At the DFT-r2SCAN level, Li2NbVF6 (R3) (sheared by +2.25% between the [0001] and [11-20] axes) (remark: doubtful) shows a computed smallest direct gap of 0.562 eV.
At the PET-OMAD-S (machine-learned potential) level, Ga3Al (P4/mmm) shows a volume of 17.2 Å³/atom.
According to DFT-PBE, TaMoS4 (P-3m1) has a density of states within about 0.4 eV of the Fermi level of 0.317 states/eV per atom.
At the DFT-r2SCAN level, HfZrNb2O8 (Pmm2) (ε_biax = +1% in the (001) plane) (remark: doubtful: the average over energy may be far from the value at the Fermi level itself, and can even change the other way) shows a density of states within about 0.4 eV of the Fermi level of 0.488 states/eV per atom.
According to DFT-PBE, Mo2Ru2CN3 (P3m1) (4 GPa) has a density of states within about 0.2 eV of the Fermi level of 0.836 states/eV per atom.
According to DFT-r2SCAN, Ir2PtPdSi4 (Pm) (ε_biax = +0.8% in the (001) plane) has a density of states within about 0.2 eV of the Fermi level of 0.152 states/eV per atom, an energy relative to the unstrained cell of 2.086 meV/atom and a mean in-plane stress, positive in tension of 2.812 GPa.
At the DFT-PBE level, yttrium trifluoride (YF3) (Pnma) (ε_biax = +3% in the (001) plane) shows a lattice constant a of 6.379 Å, a lattice constant b of 7.129 Å, a lattice constant c of 4.465 Å, a density of 4.773 g/cm³, a mean distance to the nearest neighbour of 2.291 Å and a shortest distance from Y to its first shell of neighbours of 2.267 Å. In the lab, YF3 (orthorhombic beta-YF3 type, Pnma) shows a = 6.367, b = 6.858, c = 4.393 Å (293 K, Pnma setting, X-ray diffraction, on the paper's own axes). In the lab, unstrained YF3 (orthorhombic YF3 type, Pnma) shows a density of 5.069 g/cm³ (X-ray density, X-ray diffraction).
At the DFT-PBEsol level, YLaSi2O7 (C2) shows an elastic Debye temperature of 451.2 K.